## Ti3Mo2Cu5 (space group P3m1), under 10 GPa pressure
SCAN results
remark: doubtful: the average over energy may be far from the value at the Fermi level itself, and can even change the other way
density of states within about 0.2 eV of the Fermi level: 0.870 states/eV per atom

## CaMgF4 (space group Cmmm), +3.6% uniaxial deformation along [100]
GGA-PBE results
longest distance from Ca to its first shell of neighbours: 2.285 Å
mean transverse strain: -0.809 %

## HfSi (space group Cmmm), input structure: Cmmm, No. 65
LDA results
remark: doubtful: it includes the strain energy of another functional's geometry
formation energy: -0.5 eV/atom
experiment: HfSi (Pnma): formation enthalpy = -142 kJ/mol (298 K)

## La3FeAl2O9 (space group P-3m1), +5.4% shear strain between [1-100] and [11-20]
GGA-PBE results
remark: doubtful
largest spin moment on one atom: 3.950 μB
energy relative to the unstrained cell: 10.12 meV/atom

## HfSSe (space group P3m1), (0001) in-plane biaxial strain of +3%, no out-of-plane cell relaxation
PBE+D3(BJ) results
calculated smallest direct gap: 1.112 eV

## rock salt HfN (space group Fm-3m), +3% isotropic strain within the (001) plane
LDA results
volume: 12 Å³/atom
experiment: unstrained HfN (Fm-3m): volume = 11.53 Å³/atom (diffraction)

## K2NaNb3S9 (space group P3m1)
GGA-PBEsol results
volume: 23 Å³/atom

## InF3 (space group R-3c), under 10 GPa pressure
HSE06@PBE results
calculated smallest direct gap: 6.526 eV
experiment: InF3 (R-3c) at ambient pressure: band gap = 8.2 eV

## MoSeO4 (space group P2/m), under 7.5 GPa pressure
GGA-PBEsol results
lattice constant a: 4.543 Å
lattice constant b: 3.215 Å
lattice constant c: 4.544 Å
density: 5.978 g/cm³
mean distance to the nearest neighbour: 1.954 Å
shortest distance from Se to its first shell of neighbours: 1.995 Å

## AgCuS (space group Cmcm)
GGA-PBEsol results
longest distance from Cu to its first shell of neighbours: 2.258 Å

## Sn2SeTe (space group C2/m)
GGA-PBEsol results
volume: 29 Å³/atom

## KAlTe2 (space group I4/mcm), +2% isotropic strain within the (001) plane
GGA-PBEsol results
energy relative to the unstrained cell: 3.223 meV/atom
mean in-plane stress, positive in tension: 0.808 GPa

## GeSi13 (space group R3m), uniaxial strain ∥ [1-100]: -3%, transverse dimensions constant
GFN1-xTB (tight binding) results
calculated smallest direct gap: 0.970 eV

## AgCuO (space group Cmme), +3.6% uniaxial strain along [001], other dimensions held
HSE results
remark: doubtful: the step to a band edge, which was taken from another method's bands, may not hold here
calculated band gap: 1.5 eV

## In2GaP2Bi (space group P3m1)
PBEsol+D3(BJ) results
density of states within about 0.2 eV of the Fermi level: 0.041 states/eV per atom

## Ti2BSn (space group P63/mmc)
WC results
calculated band gap: 0.0 eV

## TiCoNiSi6 (space group P3m1)
GGA-PBE results
density of states within about 0.2 eV of the Fermi level: 0.260 states/eV per atom

## Ca2YCP (space group P4/mmm)
r2SCAN+rVV10 results
density of states within about 0.2 eV of the Fermi level: 0.119 states/eV per atom

## CoNi3Si4 (space group R3), -1% uniaxial deformation along [0001]
GGA-PBEsol results
volume: 11 Å³/atom

## Ta2O5 (space group Cmmm), (100) in-plane biaxial strain of +2%, no out-of-plane cell relaxation
GGA-PBE results
mean distance to the nearest neighbour: 1.972 Å
shortest distance from O to its first shell of neighbours: 1.935 Å
longest distance from O to its first shell of neighbours: 2.277 Å

## GaP
PBE0@PBE results
calculated smallest direct gap: 3.390 eV
experiment: smallest direct gap = 2.78 eV (298 K, at zone centre)

## NbS2Cl2 (space group C2/m), -2.4% uniaxial deformation along [100]
PBE+D3(BJ) results
calculated band gap: 1.3 eV
experiment: unstrained NbS2Cl2 (C2/m): band gap = 1.89 eV (single crystal, 298 K, indirect, optical absorption)

## Ga5AlP3As3 (space group Pmm2), +2% uniaxial deformation along [001]
GFN1-xTB (tight binding) results
energy relative to the unstrained cell: 1.796 meV/atom
uniaxial stress, positive in tension: 1.284 GPa

## alpha-GaPO4, -2.4% isotropic strain within the (0001) plane
GGA-PBE results
volume: 13 Å³/atom
experiment: unstrained GaPO4 (P3121): volume = 12.74 Å³/atom (293 K, diffraction)